Computed values

[LDA] BeZnTe2 (R3m): calculated E_gap = 1.67 eV
[HSE06] Ba2Ag2SeTeF2 (P4mm), +3% isotropic strain within the (100) plane: calculated E_gap = 1.91 eV
[r2SCAN+SOC] Ta2Cu (P2_1/m): calculated E_gap = 0.00 eV
[HSE06] Al5PSb4 (R3m), under 4.5 GPa: calculated E_gap = 1.05 eV
[PBEsol+DMFT] HfTiS6 (Pm): calculated E_gap = 0.73 eV
[HSE06] Ba2ZrTiO6 (Fm-3m), +1.5% uniaxial strain along [111], other dimensions held: calculated E_gap = 3.79 eV [measured: unstrained Ba2ZrTiO6 (alloy, Pm-3m): band gap 3.3 eV (diffuse reflectance)]
[HSE06] D1a MoNi4, +3% isotropic strain within the (001) plane: calculated E_gap = 0.00 eV [measured: unstrained MoNi4 (I4/m): band gap 0 eV (metallic, no gap)]
[SCAN] GaAl2PAs2 (I-4m2), +2% uniaxial strain along [001]: calculated E_gap = 1.58 eV
[evGW@r2SCAN] AlPO4 (Cmcm): calculated E_gap = 9.32 eV [measured: AlPO4 (phase not stated): optical gap 8.1 eV]
[r2SCAN+D4] ZnIn2O4 (Imma): calculated E_gap = 0.99 eV
[LDA] CsMgRhCl6 (P312): calculated E_gap = 1.76 eV
[HSE12s] Cd5AuAg2 (Immm): calculated E_gap = 0.00 eV
[sX-LDA] Te2O2I7Br (P1): calculated E_gap = 2.06 eV
[r2SCAN+D3(BJ)] Na2TlNbO4 (I-42m), (001) biaxial strain, ε∥ = -3%, ε⊥ = 0: calculated E_gap = 3.76 eV
[LDA (VWN)] Li2TeI3Br3 (Cm): calculated E_gap = 2.04 eV
[PBE0] CoBr3 (C2/m), using the RhBr3 cell parameters: calculated E_gap = 3.14 eV
[GW (G0W0 from HSE06)] LiBaP (P63/mmc): calculated E_gap = 2.00 eV
[r²SCAN] Mg2Pd2Al (Immm), uniaxial strain ∥ [001]: +1%: calculated E_gap = 0.00 eV
[r²SCAN] TiNbO4 (I-4m2): calculated E_gap = 0.00 eV
[r²SCAN] Si2ZrTiO8 (Imm2): calculated E_gap = 2.31 eV
[LDA] Cu2SnSeTe2 (Cmc2_1): calculated E_gap = 0.00 eV
[HSE06] HfTiSi4 (C2/m): calculated E_gap = 0.00 eV
[r²SCAN] TiSnPtS6 (R3), -1.2% isotropic strain within the (0001) plane: calculated E_gap = 0.98 eV
[DD-PBE0] Li2ZnGeTe4 (I-42m): calculated E_gap = 1.20 eV
[MN15-L] Cu2SnTe3 (Imm2), under 4.5 GPa: calculated E_gap = 0.00 eV
[HSE06] TiNb2Mo3 (Cmm2), (100) biaxial strain, ε∥ = +3.6%, ε⊥ = 0: calculated E_gap = 0.00 eV
[rMS-RPBEl] C15 LaIr2: calculated E_gap = 0.00 eV [measured: band gap 0 eV (a metal, no gap)]
[BLYP] Y2O2Te (I4/mmm), +0.8% biaxial strain in the (110) plane: calculated E_gap = 1.25 eV
[TM] GaAl3N4 (R-3m), -3% isotropic strain within the (0001) plane: calculated E_gap = 3.42 eV [measured: GaAl3N4 (alloy, P63mc): band gap 5.2 eV (film, doped, 295 K, photoluminescence)]
[PBEsol] In3Al2P3Sb2 (R3m), using the In3Al2As3Sb2 cell parameters: calculated E_gap = 0.00 eV
[HSE06] GaAlPN (Pmm2) (remark: doubtful): calculated E_gap = 0.36 eV
[HSE06+D3] HP1-SiS2 (P2_1/c), under 4 GPa: calculated E_gap = 3.61 eV